gamma-LiIO3: theory against experiment

### Volume
| source | value | notes |
|---|---|---|
| r²SCAN | 14.25 Å³/atom | calculated |
| GGA-PBE | 15.29 Å³/atom | calculated |
| measured | 14.56 Å³/atom | diffraction |